Computed values

Calculations on cubic zirconium (Fm-3m, #225) with optB88-vdW yield a bulk modulus of 93 GPa. Experimentally, Zr (hcp, P63/mmc) has a bulk modulus of 95.3 GPa (298 K, self-consistent average of single-crystal elastic constants). Calculations on NiAs-type IrSn (P63/mmc) with PBEsol yield a volume of 19.2 Å³ per atom. Experimentally, IrSn (P63/mmc) has a volume of 19.05 Å³/atom (diffraction). With HSE06@PBE, we obtain for gallium(III) arsenide ((111) in-plane biaxial strain of +3%) (remark: doubtful: the step to a band edge, which was taken from another method's bands, may not hold here) a theoretical band gap of 0.00 eV. In the lab, unstrained GaAs (F-43m) shows a band gap of 1.4 eV (300 K). Calculations on PdS (P42/mmc) with PBEsol yield a volume of 18.4 Å³ per atom. In the lab, PdS (P42/m) shows a volume of 17.08 Å³/atom (diffraction).